{"compound": "parascandolaite (KMgF3)", "method": "rev-vdW-DF2", "mean atomic volume [Å3/atom]": 13, "experimental value": "volume 12.67 Å³/atom (diffraction)"}
{"compound": "triclinic MgHgAsO4", "space_group": "P-1", "method": "r2SCAN+rVV10", "enthalpy of formation [eV/atom]": -1.7}
{"compound": "orthorhombic Li2PbSiO4", "space_group": "Pmn2_1", "method": "r²SCAN", "density [g/cm^3]": 5.52, "cohesive energy per atom [eV/atom]": 5.09}
{"compound": "monoclinic LiCaMgSiN3", "space_group": "C2/m", "method": "r²SCAN", "ε_inf": 4.44, "frequency of the softest optical mode at the Brillouin-zone center [cm⁻¹]": 96, "highest Γ-point phonon frequency including LO–TO splitting [cm⁻¹]": 983, "lowest IR-active phonon frequency [cm⁻¹]": 173, "Δn(0)": 0.82}
{"compound": "alabandite (MnS)", "method": "HSE06+D3", "calculated minimum direct band gap [eV]": 3.36, "density [g/cm^3]": 4.32, "experimental value": "density 4 g/cm³ (α, cubic, 298 K)"}
{"compound": "tetragonal Na2HgSnTe4", "space_group": "I-4", "method": "HSE06", "calculated minimum direct band gap [eV]": 1.65}
{"compound": "trigonal Ti2Mo3S10", "space_group": "P3m1", "method": "r²SCAN", "density [g/cm^3]": 4.03, "energy above the convex hull of competing phases [meV/atom]": 32, "cohesive energy per atom [eV/atom]": 4.86, "Fermi-level density of states [per eV per atom]": 0.09}
{"compound": "tetragonal ThNTe", "space_group": "P4/nmm", "system": "wavelength: 633, thickness: 10", "method": "GGA-PBEsol", "b*": -2, "chroma C*": 28, "solar absorptivity of a planar surface [%]": 46, "visible light transmittance of a film 10 nm thick [%]": 73, "spectral width of the hyperbolic region [eV]": 1.72, "polarization-dependent reflectance difference (633 nm) [points]": 31}
{"compound": "cubic BiWO3", "space_group": "Pm-3m", "method": "r²SCAN", "density [g/cm^3]": 11.32, "energy above the convex hull of competing phases [meV/atom]": 629, "cohesive energy per atom [eV/atom]": 4.98, "Fermi-level density of states [per eV per atom]": 0.58}
{"compound": "rhombohedral ScIn3Br6", "space_group": "R-3", "method": "vdW-DF-cx", "density [g/cm^3]": 4.31}
{"compound": "CaPdBi", "space_group": "F-43m", "method": "GGA-PBE", "density [g/cm^3]": 7.46, "energy above the convex hull of competing phases [meV/atom]": 37, "cohesive energy per atom [eV/atom]": 3.43, "Fermi-level density of states [per eV per atom]": 0.77}
{"compound": "cubic PtGe2", "space_group": "Pa-3", "method": "r²SCAN", "calculated energy gap [eV]": 0.0, "experimental value": "PtGe2 (Pnnm): band gap 0 eV (metallic, no gap)"}
{"compound": "RuSbS", "space_group": "P21/c", "method": "HSE06", "calculated minimum direct band gap [eV]": 1.72}
{"compound": "rhombohedral Ti3MoC4", "space_group": "R-3m", "method": "isotropic Eliashberg theory in PBEsol", "isotropic Migdal–Eliashberg critical temperature [K]": 6.7}
{"compound": "rhombohedral Li2CoRhO4", "space_group": "R-3m", "system": "non-spin-polarized", "method": "r2SCAN+rVV10", "calculated minimum direct band gap [eV]": 1.27}
{"compound": "cubic BaI2", "space_group": "Fm-3m", "system": "temperature: 300", "method": "Boltzmann equation in PET-MAD, on a structure that the potential relaxed and DFT didn't", "average phonon thermal conductivity at 300 K from Boltzmann transport with an ML potential [W/m-K]": 0.86, "phonon thermal conductivity in the direction of highest conductivity at 300 K from Boltzmann transport calculations with an ML potential [W/m-K]": 0.86, "min. principal κ_L (300 K, BTE, MLIP) [W/m-K]": 0.86, "lattice thermal conductivity anisotropy ratio κ_max/κ_min at 300 K (BTE, machine-learned potential)": 1.00, "average lattice thermal conductivity without isotope scattering at 300 K from the Boltzmann transport equation with a machine-learned interatomic potential [W/m-K]": 0.86, "MLIP-predicted mean relative line width of the phonon modes at 300 K from the Peierls-Boltzmann equation [%]": 7.7}
{"compound": "trigonal KCu2S2", "space_group": "P-3m1", "method": "rev-vdW-DF2", "mean atomic volume [Å3/atom]": 19}
{"compound": "ZnCl2", "space_group": "P42/nmc", "method": "rev-vdW-DF2", "mean atomic volume [Å3/atom]": 24, "experimental value": "ZnCl2 (P21/c): volume 25.10 Å³/atom (diffraction)"}
{"compound": "tetragonal CaCu2Si2", "space_group": "I4/mmm", "method": "r²SCAN", "mean atomic volume [Å3/atom]": 16, "experimental value": "volume 16.32 Å³/atom (diffraction)"}
{"compound": "cubic Rb2HgCdBr6", "space_group": "Fm-3m", "method": "r2SCAN+rVV10", "highest hole effective mass in any crystal direction [mₑ]": 0.59, "energy separation to the next band at the valence band maximum [eV]": 0.00, "closest approach in energy of the next band to the lowest conduction band in the vicinity of the CBM [eV]": 4.41, "smallest energy separation to the next band among states near the valence band maximum [eV]": 0.00, "absolute CBM offset between spin channels [eV]": 0.00, "magnitude of the exchange splitting of the valence band edge [eV]": 0.00}
{"compound": "orthorhombic Pb2Bi2SiO4(PO4)2", "space_group": "I2_12_12_1", "method": "r2SCAN+rVV10", "density [g/cm^3]": 6.70, "energy above the convex hull of competing phases [meV/atom]": 43, "cohesive energy per atom [eV/atom]": 5.14}
{"compound": "cubic Mg4Hf3TiRh8", "space_group": "Pm-3m", "system": "wavelength: 633, thickness: 10", "method": "GGA-PBEsol", "smallest principal value of ħω_p [eV]": 2.89, "second-largest principal plasma energy ħω_p as a fraction of the largest": 1, "reflectance R at λ = 633 nm [%]": 45, "localized surface plasmon resonance quality factor −ε_1/ε_2 at 633 nm": 0.24, "L* value": 69, "a* (redness/greenness)": -2}
{"compound": "trigonal Nb2PH2", "space_group": "P-3m1", "method": "r²SCAN", "enthalpy of formation [eV/atom]": -0.4}
{"compound": "TaC", "space_group": "P63/mmc", "method": "GGA-PBEsol", "electron-phonon resistivity at 300 K [micro-ohm cm]": 19, "experimental value": "TaC (cubic (A1), Fm-3m): resistivity 25 μΩ cm"}
{"compound": "rhombohedral KLiSeO4", "space_group": "R-3", "system": "temperature: 300", "method": "Boltzmann equation in PET-MAD, on a structure that the potential relaxed and DFT didn't", "MLIP-predicted mean relative line width of the phonon modes at 300 K from the Peierls-Boltzmann equation [%]": 11.9}
{"compound": "BaThTe4", "space_group": "P21", "method": "r2SCAN+rVV10", "mean atomic volume [Å3/atom]": 34}
{"compound": "ThCr2Si2-type LaCo2Si2", "method": "GGA-PBEsol", "electron-phonon resistivity at 300 K [micro-ohm cm]": 18}
{"compound": "orthorhombic Zn2NBr", "space_group": "Pna2_1", "method": "r²SCAN", "calculated Kane energy at the minimum direct band gap [eV]": 0.07}
{"compound": "Tl2MgF4", "space_group": "I4/mmm", "method": "r²SCAN", "ε_inf": 3.32, "lowest optical phonon frequency [cm⁻¹]": 38, "highest Γ-point phonon frequency including LO–TO splitting [cm⁻¹]": 511}
{"compound": "orthorhombic Al2CO", "space_group": "Pna2_1", "method": "r²SCAN", "enthalpy of formation [eV/atom]": -1.4}
{"compound": "demicheleite-(I) (BiSI)", "space_group": "Pnma", "method": "r²SCAN", "ε_inf": 8.68}
{"compound": "delafossite CuInO2", "space_group": "R-3m", "method": "HSE06", "magnetic moment [μB/atom]": 0.0}